PBEsol predicts that the La-Ni-Bi compound LaNiBi2 [P4/nmm] (with the lattice vectors of LaPdBi2) has a density of states within about 0.2 eV of the Fermi level of 0.714 states/eV per atom.

PBEsol gives ordered In0.75Ga0.25Te0.25S0.75 [Pm] (+1.5% (001) biaxial strain, out-of-plane dimension fixed) a computed smallest direct gap of 1.211 eV.

r2SCAN predicts that the Ti-Nb-Mo-Pt compound TiNbMoPt [F-43m] has a formation energy of -0.47 eV per atom.

r2SCAN+rVV10 predicts that manganese silicide (MnSi2) [I4/mcm] has a formation energy of -0.09 eV per atom.

r2SCAN gives ordered ZnSiSb0.5As1.5 [C2] an electron effective mass of 0.13 electron masses.

PBEsol gives PdNi2AgSn2 [Cmmm] a volume of 17.5 Å³ per atom.

PBEsol gives ordered In0.25Ga0.75P0.75Sb0.25 [P3m1] (+0.8% (11-20) biaxial strain) (remark: without LO-TO splitting) a highest zone-center phonon of 355 cm⁻¹.

optB88-vdW gives lead selenide (PbSe2) [I4/mcm] (+0.75% uniaxial strain parallel to [100]) (remark: without LO-TO splitting) a highest zone-center phonon of 246 cm⁻¹.

r2SCAN+D4 gives ordered In0.5Ga0.5S0.5Se0.5 [R3m] a hole mass (harmonic mean over directions) of 0.343 m_e.

r2SCAN predicts that ordered ZnYCuAs1.5P0.5 [Cm] (+2% (001) biaxial strain, out-of-plane dimension fixed) has a lowest optical phonon at the zone centre (negative if imaginary) of 62.16 cm⁻¹.

PBEsol predicts that Pt2CdB [P-3m1] (remark: without LO-TO splitting) has a highest zone-center phonon of 489 cm⁻¹.

CHGNet 0.3.0+D3(BJ) (machine-learned potential) predicts that cubic CaSiO3 perovskite (remark: without LO-TO splitting) has a highest zone-center phonon of 681 cm⁻¹.

PBEsol predicts that YNiB2 [Amm2] (+1.5% uniaxial strain along [100]) has a computed band gap of 0.00 eV.

HISS predicts that the Sc-Co-In compound Sc2CoIn [P4/mmm] has a computed band gap of 0.00 eV.

MACE-MPA-0 (machine-learned potential) gives Y4AsP2Te [Cmmm] (with the lattice vectors of Sc4AsP2Te) (remark: without LO-TO splitting) a highest zone-center phonon of 320 cm⁻¹.

Measurements on NaNO2 (Imm2) find a volume of 13.92 Å³/atom (diffraction). LDA gives NaNO2 [Imm2] a volume of 12.0 Å³ per atom.

PET-OMAD-S (machine-learned potential) predicts that the Ni-Cu-Al compound Ni2CuAl [P4/mmm] has a bulk modulus of 172 GPa.

HSE06+BSE predicts that tetragonal CHN [I4mm] (under 3 GPa) has a binding energy of the lowest direct exciton of 3.142 eV, an energy of the lowest bright exciton of 5.866 eV and a refractive index at 589 nm with excitons of 1.740.

PET-OMAD-S (machine-learned potential) gives zirconium tantalum titanium silicide (ZrTaTi2Si4) [Pm] a formation energy of -0.81 eV per atom.

HSE06 gives PdTe2Se3 [Pm] a computed band gap of 0.00 eV.

r2SCAN predicts that PbCd3Se3S [Cm] (remark: doubtful) has a hole mass (harmonic mean over directions) of 1.054 m_e.

HSE06+BSE gives InNbO4 [F-43m] a binding energy of the lowest direct exciton of 1.733 eV, an energy of the lowest bright exciton of 4.399 eV and a refractive index at 589 nm with excitons of 1.706.

When MoTe2 (P63/mmc) is measured, the volume is 24.96 Å³/atom (diffraction). r2SCAN+rVV10 predicts that 2H-MoTe2 has a volume of 25.8 Å³ per atom.

SCAN gives the Sc-Cu-Al compound ScCu4Al [F-43m] a computed band gap of 0.00 eV.

r2SCAN gives Zr3Se2S [R32] a density of 6.618 g/cm³, a mean distance to the nearest neighbour of 2.704 Å, a lattice constant a of 6.131 Å, a lattice constant c of 10.72 Å, a mean distance from S to its 6 nearest neighbours of 2.699 Å and a mean distance from Se to its 6 nearest neighbours of 2.723 Å.

r2SCAN gives HgZn4S5 [I-4] (+1.6% biaxial strain in the (001) plane, other dimensions held) a lowest optical phonon at the zone centre (negative if imaginary) of 54.95 cm⁻¹, a mean electronic relative permittivity of 5.991 and a long-wavelength refractive index (mean over directions) of 2.448.

PET-OMAD-S (machine-learned potential) gives Ru4As6BiP [Cm] a volume of 17.1 Å³ per atom.

In the lab, unstrained BiO2 (monoclinic, C2/c) shows an optical gap of 2.0 eV (powder, UV-Vis diffuse reflectance). HISS gives bismuth oxide (BiO2) [C2/c] (+2% uniaxial strain parallel to [001]) a computed smallest direct gap of 3.262 eV, an energy relative to the unstrained cell of 1.072 meV/atom and a uniaxial stress, positive in tension of 0.856 GPa.

MS-PBEl predicts that the Fe-Rh-In compound FeRh2In [Fm-3m] has a density of states within about 0.2 eV of the Fermi level of 0.968 states/eV per atom, a mean Fermi velocity of 1.758 10⁵ m/s, a spin polarisation near the Fermi level of -76.30 % and a largest spin moment on one atom of 3.363 μB.

r2SCAN predicts that lanthanum palladium antimonide (LaPdSb) [F-43m] (with the lattice vectors of ErPdSb) has a lowest optical phonon at the zone centre (negative if imaginary) of 144.3 cm⁻¹.

PBEsol predicts that TaAl3 [Pm-3m] has a density of states within about 0.2 eV of the Fermi level of 0.547 states/eV per atom and a mean Fermi velocity of 5.698 10⁵ m/s.

r2SCAN gives beryllium telluride (BeTe) [P42/mnm] a formation energy of -0.40 eV per atom.